First-principles data

compound, space group, system, observed, method, result
SnCdTe2, P-4m2, -, -, DFT-PBEsol, mass per unit volume 5.139 g/cc; mean nearest-neighbour (NN) spacing 2.891 Å; cell parameter a 4.704 Å; c-axis lattice parameter 7.102 Å; mean distance d_avg of the 4 nearest atoms from the Sn site 3.072 Å
rocksalt LaAs, -, -, a = 6.137 Å (NaCl type), DFT-PBEsol, mass per unit volume 6.225 g/cc; mean nearest-neighbour (NN) spacing 3.055 Å; cell parameter a 6.110 Å; mean distance d_avg of the 6 nearest atoms from the As site 3.055 Å
FeAs2, Pnnm, -, "density = 7.4 g/cm³ (loellingite), a = 5.301, b = 5.986, c = 2.882 Å (diffraction, on the paper's own axes)", DFT (r2SCAN), mass per unit volume 7.599 g/cc; mean nearest-neighbour (NN) spacing 2.359 Å; cell parameter a 5.251 Å; b-axis lattice constant 5.964 Å; c-axis lattice parameter 2.870 Å; mean distance d_avg of the 6 nearest atoms from the Fe site 2.360 Å
LiIS3, P6_3, -, -, DFT-PBEsol, mass per unit volume 2.292 g/cc; mean nearest-neighbour (NN) spacing 2.394 Å; cell parameter a 6.702 Å; c-axis lattice parameter 8.568 Å; mean distance d_avg of the 3 nearest atoms from the S site 2.280 Å
HfTi3C4, Pm-3m, -, -, DFT-PBEsol, mass per unit volume 7.278 g/cc; mean nearest-neighbour (NN) spacing 2.194 Å; cell parameter a 4.387 Å; mean bond length at the Ti site for 6-fold coordination 2.194 Å; mean bond length at the Hf site for 6-fold coordination 2.194 Å
CuIr, P4/mmm, -, -, DFT-PBEsol, mass per unit volume 16.43 g/cc; mean nearest-neighbour (NN) spacing 2.629 Å; cell parameter a 2.645 Å; c-axis lattice parameter 3.695 Å; mean distance d_avg of the 12 nearest atoms from the Cu site 2.634 Å
Cs2AgInCl6 double perovskite, -, -, "a = 10.469 Å (213 K, diffraction)", DFT-PBEsol, mass per unit volume 4.162 g/cc; mean nearest-neighbour (NN) spacing 2.773 Å; cell parameter a 10.38 Å; mean distance d_avg of the 6 nearest atoms from the In site 2.532 Å
Na3Sc2InS6, C2/m, -, -, DFT-PBEsol, mass per unit volume 3.212 g/cc; mean nearest-neighbour (NN) spacing 2.652 Å; cell parameter a 6.499 Å; b-axis lattice constant 11.25 Å; c-axis lattice parameter 6.935 Å; conventional unit-cell parameter β 108.2 degrees
V, Im-3m, "(001) biaxial strain, ε = +1%", "unstrained V (bcc, Im-3m): density = 5.96 g/cm³ (298 K)", DFT-PBEsol, mass per unit volume 6.473 g/cc; mean nearest-neighbour (NN) spacing 2.570 Å; smallest first-neighbour distance of vanadium 2.570 Å; distance from vanadium to the furthest atom in its first coordination sphere 2.570 Å; perpendicular strain ε_⊥ along the (001) normal -1.127 %
Ag3Rh, Pm-3m, -, -, DFT-PBEsol, mass per unit volume 11.19 g/cc; mean nearest-neighbour (NN) spacing 2.818 Å; cell parameter a 3.985 Å; mean bond length at the Rh site for 12-fold coordination 2.818 Å; mean bond length at the Ag site for 12-fold coordination 2.818 Å
Ta2VN3, P-6m2, -, -, DFT-PBEsol, mass per unit volume 12.63 g/cc; mean nearest-neighbour (NN) spacing 2.151 Å; cell parameter a 2.873 Å; c-axis lattice parameter 8.368 Å; mean distance d_avg of the 6 nearest atoms from the V site 2.105 Å
CoAl4, I4/m, -, -, DFT-PBEsol, mass per unit volume 3.994 g/cc; mean nearest-neighbour (NN) spacing 2.641 Å; cell parameter a 6.066 Å; c-axis lattice parameter 3.771 Å; mean distance d_avg of the 12 nearest atoms from the Co site 2.684 Å
ordered Zr0.75Ti0.25C, Pm-3m, -, -, DFT-PBEsol, mass per unit volume 6.330 g/cc; mean nearest-neighbour (NN) spacing 2.297 Å; cell parameter a 4.594 Å; mean bond length at the Zr site for 6-fold coordination 2.297 Å; mean bond length at the Ti site for 6-fold coordination 2.297 Å
Ta2VB6, R-3m, -, -, DFT-PBEsol, mass per unit volume 10.16 g/cc; mean nearest-neighbour (NN) spacing 1.954 Å; cell parameter a 5.292 Å; c-axis lattice parameter 9.653 Å; mean bond length at the Ta site for 12-fold coordination 2.390 Å; mean bond length at the V site for 12-fold coordination 2.383 Å
TiN, -, "(110) biaxial strain, ε = -0.5%", "unstrained TiN (cubic, Fm-3m): density = 5.4 g/cm³ (293 K)", DFT-PBEsol, mass per unit volume 5.569 g/cc; mean nearest-neighbour (NN) spacing 2.091 Å; smallest first-neighbour distance of titanium 2.091 Å; distance from titanium to the furthest atom in its first coordination sphere 2.100 Å; perpendicular strain ε_⊥ along the (110) normal 0.323 %
ordered Sn0.5Si0.5O2, I4_1md, -, -, DFT-PBEsol, mass per unit volume 5.811 g/cc; mean nearest-neighbour (NN) spacing 1.813 Å; cell parameter a 6.381 Å; c-axis lattice parameter 5.916 Å; mean bond length at the Sn site for 6-fold coordination 2.034 Å; mean bond length at the Si site for 6-fold coordination 1.843 Å
ZrScN2, P4/mmm, 1 + 1 superlattice, -, DFT-PBEsol, mass per unit volume 5.956 g/cc; mean nearest-neighbour (NN) spacing 2.250 Å; cell parameter a 3.189 Å; c-axis lattice parameter 4.500 Å; mean bond length at the Zr site for 6-fold coordination 2.254 Å; mean bond length at the Sc site for 6-fold coordination 2.254 Å
B2 YZn, -, "(001) biaxial strain, ε = +1%", -, DFT-PBEsol, mass per unit volume 5.809 g/cc; mean nearest-neighbour (NN) spacing 3.060 Å; smallest first-neighbour distance of yttrium 3.060 Å; distance from yttrium to the furthest atom in its first coordination sphere 3.060 Å
AuIn2, Fm-3m, under uniaxial strain of -1% in the [001] direction, unstrained AuIn2 (Fm-3m): density = 10.3 g/cm³, DFT-PBEsol, mass per unit volume 10.13 g/cc; mean nearest-neighbour (NN) spacing 2.832 Å; smallest first-neighbour distance of gold 2.832 Å; distance from gold to the furthest atom in its first coordination sphere 2.832 Å; avg. transverse strain ε_T 0.424 %
MAX-phase Ti2CGa, -, -, "a = 3.07, c = 13.52 Å (MAX phase)", DFT-PBEsol, mass per unit volume 5.522 g/cc; mean nearest-neighbour (NN) spacing 2.271 Å; cell parameter a 3.044 Å; c-axis lattice parameter 13.30 Å; mean distance d_avg of the 12 nearest atoms from the Ga site 2.926 Å
Cu3Au-type ZnPt3, -, -, "a = 3.893 Å (L1_2, below about 800 C)", DFT-PBEsol, mass per unit volume 18.58 g/cc; mean nearest-neighbour (NN) spacing 2.740 Å; cell parameter a 3.874 Å; mean distance d_avg of the 12 nearest atoms from the Zn site 2.740 Å
NaCl, -, -, "density = 2.16 g/cm³ (halite, 298 K), a = 5.64 Å (cubic)", DFT-PBEsol, mass per unit volume 2.217 g/cc; mean nearest-neighbour (NN) spacing 2.797 Å; cell parameter a 5.595 Å; mean distance d_avg of the 6 nearest atoms from the Cl site 2.797 Å
ZrRuCoSi2, I-4m2, -, -, DFT (r2SCAN), mass per unit volume 7.062 g/cc; mean nearest-neighbour (NN) spacing 2.431 Å; cell parameter a 3.885 Å; c-axis lattice parameter 9.577 Å; mean distance d_avg of the 4 nearest atoms from the Co site 2.292 Å
zincblende LiI, -, -, "LiI (Fm-3m): density = 4.061 g/cm³ (single crystal, 298 K)", DFT-PBEsol, mass per unit volume 3.505 g/cc; mean nearest-neighbour (NN) spacing 2.741 Å; cell parameter a 6.330 Å; d_min(Li–any atom) 2.741 Å